Q: What does HSE06 hybrid DFT give for rhombohedral B2SeS (#160)?
A: The formation energy is -0.32 eV per atom.

As measured, BeCl2 (Ibam) has a formation enthalpy of -490 kJ/mol (powder, 298 K, reaction calorimetry).
Q: What does HSE06+D3 give for SiS2-type beryllium dichloride?
A: The formation energy is -1.59 eV per atom.

Q: What does r2SCAN meta-GGA give for LiScTiO4 (P4122)?
A: The formation energy is -3.28 eV per atom.

Task: estimate the r2SCAN meta-GGA result for orthorhombic Ca3Zn4Ga7 (#71).
Answer: formation energy -0.38 eV per atom